Computed values

At the GGA-PBE level, hexagonal close-packed aluminium shows a frequency of the lowest Γ-point optical mode (negative values denote imaginary frequencies) of 141.0 cm^-1.

Experiment gives InN (wurtzite, P63mc) a bulk modulus of 125 GPa (X-ray diffraction). At the GGA-PBE level, cubic indium(III) nitride shows a bulk modulus of 121 GPa.

At the GGA-PBEsol level, PtNi3GeSi3 (space group Pm) ((010) plane strained biaxially by +1.2%) shows a D(E) averaged from about 0.2 eV below to about 0.2 eV above EF of 0.334 states/eV per atom, an E_strain of 2.329 meV per atom and a mean in-plane stress σ∥ (positive = tensile) of 1.997 GPa.

According to GGA-PBE, VPtS4 (space group P2/m) (at a pressure of 6 GPa) has an atomic volume of 17.0 Å3/atom.

At the PET-OMAD-S (machine-learned potential) level, YSc2InN4 (space group Cm) (remark: without LO-TO splitting) shows a top zone-centre optical mode of 645 cm^-1.

According to GGA-PBEsol, RuPt (space group P4/mmm) (+1.6% biaxial strain in the (001) plane, other dimensions held) has a frequency of the lowest Γ-point optical mode (negative values denote imaginary frequencies) of 153.8 cm^-1.

At the rVV10 level, GaB3N2Sb2 (space group Pmm2) shows a theoretical density of 4.854 g/cm³, a ⟨dNN⟩ of 1.712 Å, an a-axis lattice constant of 3.447 Å, a length of lattice vector c of 5.929 Å and a mean distance between the Sb site and its first-shell neighbors of 2.217 Å.

At the GGA-PBEsol level, Ge3Sn (space group P-3m1) (remark: doubtful: it includes the strain energy of another functional's geometry) shows a formation energy from the elements of 0.06 eV per atom.

Experimentally, unstrained In2O3 (R-3c) has a volume of 12.61 Å³/atom (diffraction). At the PET-OMat-S+D3(BJ) (machine-learned potential) level, rhombohedral indium sesquioxide ((11-20) plane strained biaxially by -1%) shows an atomic volume of 12.9 Å3/atom.

According to GGA-PBE, ZrVN2 (space group P-6m2) (at a pressure of 7.5 GPa) has a D(E) averaged from about 0.2 eV below to about 0.2 eV above EF of 0.481 states/eV per atom and a Fermi velocity averaged over the Fermi surface of 3.083 10⁵ m/s.

According to PBE+U, Lu3Gd2Si3 (space group P6_3/mcm) has a theoretical k-mesh bandgap (can be wider than the actual bandgap, values under 0.1 eV given as 0) of 0.00 eV.

According to HSE06@PBE, CdZn5S6 (space group P3m1) ((0001) plane strained biaxially by +3%) has a theoretical direct gap Eg,dir of 2.508 eV.

At the r²SCAN level, VTaO4 (space group I-4m2) ((110)-layered antiferromagnetic order) shows a maximum site-projected spin moment of 1.719 μ_B.

In the lab, NaO3Cl (P213) shows a formation enthalpy of -358.6 kJ/mol (298 K). At the TPSS level, NaO3Cl (space group P2_1/m) (remark: doubtful: it includes the strain energy of another functional's geometry) shows a formation energy from the elements of -0.58 eV per atom.

According to LDA, Na4Br3Cl (space group Pm-3m) has an atomic volume of 23.4 Å3/atom.

According to GGA-PBEsol, YSc2In2N5 (space group Immm) ((100) plane strained biaxially by +1%) has a longest N bond length in the first coordination shell of 2.361 Å and a perpendicular strain ε⊥ along the (100) normal of -0.513 %.